Calculated properties

r²SCAN+D3(BJ) run on C10H6Ga2F4N4 (C2/m), +3% uniaxial strain along [001] finished: mean atomic volume = 11.8 Å³/atom
sX-LDA run on rhombohedral Cu3TeS3F (R3m, rhombohedral) finished: mean atomic volume = 18.7 Å³/atom
DFT (LDA) run on cubic Al (Pa-3, cubic) finished: mean atomic volume = 16.4 Å³/atom; vs lab value: Al (Fm-3m): volume 16.60 Å³/atom (diffraction)
DFT (r2SCAN) run on monoclinic Nb-Al compound NbAl6 (C2/m, monoclinic) finished: mean atomic volume = 16.3 Å³/atom
DFT (PBEsol) run on tetragonal Co-Ag-Cu compound Co2AgCu (I-4m2, tetragonal) finished: mean atomic volume = 12.3 Å³/atom
r²SCAN+SOC run on tetragonal Sc-Zr-Ag compound Sc4ZrAg5 (P4/mmm, tetragonal) finished: mean atomic volume = 19.9 Å³/atom
hybrid DFT (HSE06) run on orthorhombic SiC (Pnnm, orthorhombic) finished: mean atomic volume = 10.7 Å³/atom; vs lab value: SiC (24-layer polytype, R3m): volume 10.37 Å³/atom (diffraction)
BEEF-vdW run on cubic Rh-Al compound Rh7Al (Fm-3m, cubic), (001) in-plane biaxial strain of -1.5% finished: mean atomic volume = 14.0 Å³/atom